Simulation summary

We ran r2SCAN on RuGe (space group Pnma, No. 62) and found that its computed band gap is 0.00 eV. In the lab, RuGe (B20 cubic, P213) shows a band gap of 0.15 eV (ceramic, electrical resistivity).
We ran r2SCAN on CuGe2Bi3 (space group Cc) (at 1 GPa) and found that its volume is 30.2 Å³/atom.
When Cu4PtAl5 (space group P4/mmm, No. 123) is calculated with EAM (force field), the lowest zone-center optical phonon frequency (negative if imaginary) is 54.02 cm⁻¹.
We ran PBEsol on InGa3BBi5 (space group R3m, No. 160) and found that its mean density of states in a window of roughly ±0.2 eV centred on E_F is 0.162 states/eV per atom.
When C5H4N2O3Te2 (space group P-1, No. 2) is calculated with HSE06+D3(BJ), the E_f is -0.23 eV per atom.
We ran MACE-MPA-0 (machine-learned potential) on SnGe2SiSe8 (space group P-4, No. 81) and found that its volume is 29.7 Å³/atom.
When Ca2Ni6SnC (space group R-3m, No. 166) is calculated with PBEsol+DMFT, the largest long-lived d-shell local moment in the paramagnetic state is 0.071 μ_B, the max. instantaneous d moment is 0.982 μ_B and the mass enhancement m*/m is 1.338.
When tetragonal copper cadmium germanium selenide (+2.4% uniaxial deformation along [110]) is calculated with SOGGA, the ΔE vs. the undeformed cell is 2.646 meV per atom and the σ_uniaxial (tensile > 0) is 1.628 GPa.
We ran r2SCAN on Ni3Ag6InSb (space group Cm, No. 8) and found that its mean density of states in a window of roughly ±0.4 eV centred on E_F is 0.486 states/eV per atom.
When Ti6N6TeS2 (space group P-31m, No. 162) is calculated with r2SCAN, the bulk modulus B_0 is 163 GPa.
When VFe2Ni3 (space group P4/mmm, No. 123) ((001) in-plane biaxial strain of +2.4%) is calculated with PBEsol, the magnetization M is 1.07 μB per atom.
We ran PBEsol+SOC on NiGeOS (space group P4/nmm) and found that its mean density of states in a window of roughly ±0.2 eV centred on E_F is 0.471 states/eV per atom.
We ran r2SCAN on Sr2Pd3CuBi4 (space group P-4m2, No. 115) (-1.6% uniaxial deformation along [100]) and found that its c is 11.21 Å, its density is 9.143 g/cm³, its mean nearest-neighbour (NN) spacing is 2.900 Å, its shortest bond length from Pd to its first coordination sphere is 2.713 Å, its first-shell Pd bond distance (max.) is 2.805 Å and its ⟨ε_⊥⟩ is 0.644 %.
When Pt5Al3 (space group Cmmm, No. 65) is calculated with MACE-MPA-0 (machine-learned potential), the E_f is -0.91 eV per atom. When Pt5Al3 (Pbam) is measured, the formation enthalpy is -704 kJ/mol, or -0.9121 eV/atom (quoted from the de Boer and Pretorius compilations).
We ran SevenNet-0 (machine-learned potential) on Fe2NiPd (space group P4/mmm, No. 123) (remark: without LO-TO splitting) and found that its highest-frequency Γ mode without LO–TO splitting is 231 cm⁻¹.
We ran r2SCAN on CaWO4 (space group I41/a) (+1% biaxial strain in the (100) plane) and found that its ΔE vs. the undeformed cell is 0.838 meV per atom and its mean biaxial stress (tension positive) is 1.332 GPa.